* tetragonal Hf2TiC3 (#139), neutral interstitial hydrogen atom (H_i), 30-atom supercell: DFT (r2SCAN) density of states within about 0.4 eV of the Fermi level 0.141 states/eV per atom
* (10-10) rhombohedral NiAg surface (#166), t_film = 4.7 Å: DFT (PBEsol) mean distance to the nearest neighbour 2.441 Å, distance between the film's outermost nuclei 3.888 Å, shortest distance between two atoms 2.298 Å
* monoclinic Pb4O2SeTe (#10): DFT (PBE) highest zone-centre vibration of the computed cell 186.9 cm⁻¹
* monoclinic Ga4TeSe2S (#8): r2SCAN+D3(BJ) formation energy -0.62 eV per atom
* cubic ZnCr2Se4 (#227): hybrid DFT (HSE06) calculated band gap 1.19 eV [experiment: optical gap = 1.28 eV (at room temperature, by optical measurement, on a single crystal)]
* (001) α-Fe surface, t_film = 9.8 Å: DFT (PBEsol) net magnetic moment 2.43 μB per atom
* (11-20) trigonal Ga2AlP3 surface (#156), t_film = 5.8 Å: HSE06@PBE electron affinity 4.78 eV
* hexagonal SnGe3 (#187): DFT (LDA) calculated gap between filled and empty levels 0.000 eV
* (010) monoclinic MgZn2S3 surface (#8), t_film = 5.7 Å: HSE06@PBE ionization potential 6.57 eV
* (11-20) trigonal Mg2CdZnO4 surface (#156), t_film = 8.4 Å: DFT (PBE) mean distance to the nearest neighbour 1.977 Å, distance between the film's outermost nuclei 7.391 Å, shortest distance between two atoms 1.876 Å
* monoclinic Al8P7Sb (#8): SevenNet-0 (machine-learned potential) shear modulus (Hill average) 32.69 GPa, Young's modulus (Hill average) 86.56 GPa, highest zone-centre vibration of the computed cell 435.1 cm⁻¹, Poisson's ratio (Hill average) 0.324, Vickers hardness (empirical estimate) 4.936 GPa, longitudinal speed of sound in a polycrystal 6.875 km/s
* 2H-WTe2 (#194), nanosheet, 1 monolayer: HSE06@PBE ionization potential 4.72 eV